compound	symmetry	case	functional	remark	theoretical VBM–CBM gap [eV]	lab value
LaH2F	P6/mmm	uniaxial ε_[11-20] = +1.6%, ε⊥ = 0	LDA	-	1.6	-
MgSiTe3	Cm	at a pressure of 1.5 GPa	optB86b-vdW	-	0.0	-
Sr2ZrTiO6	I4/m	-	r²SCAN	-	3.1	-
Ga4Se3S	P-6m2	-	HSE06@PBE	-	1.5	-
Pt4SeS7	-	sheet, both in-plane lattice constants changed by +2%	HSE06@PBE	-	2.3	-
cubic perovskite AgMgF3	Pm-3m	-	HSE06@PBE	-	4.1	-
Hf4CN	I-4m2	(001) plane strained biaxially by -2.25%	WC	-	0.0	-
Ge3Si3N8	Pm	+0.5% uniaxial deformation along [100]	PBE+D3(BJ)	-	3.1	-
LT-TiPtGe	-	(001) plane strained biaxially by +1.6%	HSE	-	1.5	-
Al2PAs	R3m	(0001) plane strained biaxially by -1.2%	GGA-PBE	-	1.3	-
CrB2	P63/mmc	at 8 GPa	optB88-vdW	-	0.0	CrB2 (P6/mmm) at ambient pressure: band gap 0 eV (a metal, no gap)
Sn3SSe5	P3m1	-	PBE0	-	1.9	Sn3SSe5 (alloy, P-3m1): optical gap 1.41 eV (300 K, piezoreflectance)
NaLaScNbO6	C2/m	+1% uniaxial deformation along [100]	r²SCAN	-	3.5	-
HfZrTi2S8	Pm	(001) plane strained biaxially by -3.6%	PBE0+D3(BJ)-ATM	doubtful: the step to a band edge, which was taken from another method's bands, may not hold here	1.7	-
hafnium tetrachloride	P2/c	-	HSE	-	5.2	-
calcia	Fm-3m	at the lattice parameters of SrO	optB88-vdW	-	3.2	unstrained CaO (rocksalt, Fm-3m): band gap 6.9 eV